Calculated properties

[MACE-MPA-0 (machine-learned potential)] NiPd2Fe in P4/mmm: C44 = 108.4 GPa, Poisson's ratio (Voigt–Reuss–Hill average) = 0.301, polycrystalline longitudinal sound velocity = 5.274 km/s, isotropic aggregate V_S = 2.813 km/s, Debye temperature (elastic) = 391.3 K
[evGW@r2SCAN] InAl5P2As4 in Cm: computed minimum direct band gap = 2.284 eV
[GGA-PBEsol] Fe5GaGe2 in I4/mmm: C44 = 141.4 GPa, Poisson's ratio (Voigt–Reuss–Hill average) = 0.281, polycrystalline longitudinal sound velocity = 6.511 km/s, isotropic aggregate V_S = 3.595 km/s, Debye temperature (elastic) = 533.0 K
[GGA-PBEsol] Mg3Hg2SeTe4 in R3m: V/N = 32.4 A^3/atom
[PET-MAD-S 1.6+D3(BJ) (machine-learned potential)] MgCdHgSe3 in C222_1 (remark: without LO-TO splitting): maximum zone-center phonon frequency (no LO-TO splitting) = 295 cm-1
[SOGGA] BaSrGa2H10 in Imm2: computed E_gap = 2.72 eV
[PET-OMat-S (machine-learned potential)] Ba3CaS4 in P4/mmm, keeping the Ba3CaSe4 lattice: bulk modulus = 25 GPa
[GGA-PBEsol] BiVCl6 in R-3, -2% strain applied along the [0001] axis: average DOS within approximately ±0.2 eV of the Fermi level = 0.681 states/eV per atom, electron spin polarization in an energy window around E_F = 100 %, maximum spin magnetic moment on a single atom = 1.804 μB, strain energy = 1.192 meV atom⁻¹, tension-positive uniaxial stress = -0.776 GPa
[r2SCAN+D3(BJ)] C6H2B2Cl2Te4 in P-1, under 2 GPa (remark: doubtful): hole effective mass m_h* harmonically averaged over directions = 1.063 m0
[DFT-LDA] PdPt2CoGe2 in P-6m2: computed E_gap = 0.00 eV
[GGA-PBEsol] Li2AlGaSe4 in I-4 (remark: without LO-TO splitting): maximum zone-center phonon frequency (no LO-TO splitting) = 357 cm-1
[OFR2] L12 PdCu3, +0.75% strain applied along the [110] axis: V/N = 12.2 A^3/atom [expt.: unstrained PdCu3 (Pm-3m): volume 12.56 Å³/atom (diffraction)]